First-principles data

Formula, Space group, System, Functional, Remark, Result, experiment
Ruddlesden-Popper Ba₂SnO₄, I4/mmm, -, r²SCAN+rVV10, -, formation energy -2.70 eV per atom, -
MnAlCl₆, P1, -, r²SCAN+rVV10, -, bulk modulus 22 GPa, -
quadruple perovskite LaCu₃Fe₄O₁₂, -, -, r2SCAN, -, formation energy -1.58 eV per atom, -
rutile SnO2, P42/mnm, As on Sn's site, a hydrogen-like model (on r²SCAN's band mass), a hydrogen-like estimate, "defect's donor level by DD-RSH-CAM, below the conduction-band bottom 0.03 eV; defect's deepest level by DD-RSH-CAM, from the nearer band edge 0.03 eV", -
Tl, Fm-3m, no spin, r2SCAN, -, density 11.39 g/cm³; cohesive energy 2.07 eV/atom; states at Fermi level 0.593 per eV per atom, "Tl (P63/mmc): cohesive energy 182.2 kJ/mol (sublimation enthalpy to atoms); Tl (hexagonal, P63/mmc): density 11.87 g/cm³ (293 K)"
Sr₂NiRh, R3m, neutral strontium vacancy, r2SCAN, -, change of the net moment by a vacancy 2.1 μB, -
Na₂B₂Se₇, C2/c, -, HSE06, -, calculated band gap 2.48 eV, -
SrThP2, P63/mmc, -, a fit to the RPA's screening (on r²SCAN's bands), -, inverse range of the screening 1.24 Å⁻¹, -
ZrPd2Cu, I4/mmm, (112) surface, r2SCAN, -, work function 4.36 eV, -
TaRhSi, Pnma, (210) face, r2SCAN, -, surface energy 2.47 J/m², -
Rb₃SbS₃, P2₁3, -, r2SCAN, -, density 3.25 g/cm³; energy above competing phases -90 meV/atom; cohesive energy 3.11 eV/atom, -
bixbyite In2O3, Ia-3, -, evGW0 from r²SCAN, -, least direct gap by evGW0 3.05 eV, band gap 2.9 eV (cubic bixbyite)